{"compound": "trigonal SnGeHfO6", "space_group": "#149", "method": "DFT-PBEsol", "orientationally averaged effective hole mass (harmonic average) [m0]": 1.038, "polycrystalline shear modulus in the Voigt-Reuss-Hill approximation [GPa]": 100.1, "Young's modulus E in the Hill approximation [GPa]": 257.1, "single-crystal elastic constant C11 [GPa]": 354.7, "single-crystal elastic constant C12 [GPa]": 151.9}
{"compound": "tetragonal TiNb2Si2", "space_group": "#127", "method": "DFT-HSE06", "bulk modulus K [GPa]": 200}
{"compound": "rhombohedral GeSnC3", "space_group": "#166", "method": "optB88-vdW", "formation energy per atom [eV/atom]": 0.9}
{"compound": "rhombohedral In4GaN4Sb", "space_group": "#160", "method": "DFT-PBEsol", "formation energy per atom [eV/atom]": 0.0}
{"compound": "monoclinic Tl2AsPF8", "space_group": "#5", "method": "PET-MAD-S 1.6 (machine-learned potential)", "mean atomic volume [A^3/atom]": 18}
{"compound": "tetragonal AlBN2", "space_group": "#115", "system": "under biaxial strain of +2% in the (001) plane, other dimensions fixed", "method": "DFT-PBEsol", "calculated minimum direct energy gap [eV]": 2.891}
{"compound": "tetragonal ScAlSi", "space_group": "#109", "method": "DFT-PBEsol", "min. optical phonon freq. at Γ (imag. as negative) [cm^-1]": 69.16}
{"compound": "cubic PdAuIn2", "space_group": "#225", "method": "DFT-PBEsol", "bulk modulus K [GPa]": 116}
{"compound": "Li2Ga2S3Se", "space_group": "R3m", "method": "rVV10", "calculated energy band gap [eV]": 0.0}
{"compound": "rhombohedral ordered Sc0.25Ga0.5Al0.25N", "space_group": "#166", "method": "PBEsol on HSE06 bands+SOC", "directionally averaged electron mobility at 300 K [cm²/Vs]": 162.2, "electron mobility (⊥ c, 300 K) [cm²/Vs]": 170.0, "electron mobility (∥ c, 300 K) [cm²/Vs]": 146.7}
{"compound": "monoclinic HfWTi2Si4", "space_group": "#6", "method": "AM05", "mean atomic volume [A^3/atom]": 15}
{"compound": "orthorhombic LuSi", "space_group": "#63", "method": "LAK", "remark": "doubtful", "mean Fermi velocity ⟨v_F⟩ [10⁵ m/s]": 5.663}
{"compound": "rhombohedral ordered ZnSe0.2Te0.8", "space_group": "#160", "method": "PET-OMat-S (machine-learned potential)", "formation energy per atom [eV/atom]": -0.5}
{"compound": "hexagonal Zr3CuAl3Ge2", "space_group": "#189", "method": "DFT-PBEsol", "single-crystal elastic constant C44 [GPa]": 101.9, "ν_VRH": 0.260, "polycrystalline P-wave velocity [km s⁻¹]": 6.072, "S-wave velocity of the polycrystalline material [km s⁻¹]": 3.458, "Debye temperature from elastic constants [K]": 447.4}
{"compound": "tetragonal Cs2K2OAt2", "space_group": "#139", "method": "PET-MAD-S 1.6 (machine-learned potential)", "highest Γ-point phonon frequency of the simulation cell [cm^-1]": 242.0}
{"compound": "rhombohedral TlO3Cl", "space_group": "#160", "lab value": "density = 5.5 g/cm³ (trigonal), a = 6.092, c = 8.098 Å (298 K, X-ray powder diffraction)", "method": "DFT-r2SCAN", "volumetric mass density [g/cc]": 5.659, "mean NN distance [Å]": 1.793, "cell parameter a [Å]": 6.036, "average nearest-neighbor distance at the 19-coordinate Tl site [Å]": 3.384}